Computed values

InGaS3 (R-3) (+1.5% uniaxial strain along [0001]) was studied in DFT (PBEsol) (remark: doubtful: the gap is so narrow that the bands may be crossed or inverted), where its calculated minimum direct band gap equals 0.268 eV. In experiments on unstrained InGaS3 (P61), the band gap is 2.73 eV (imaging spectroscopic ellipsometry).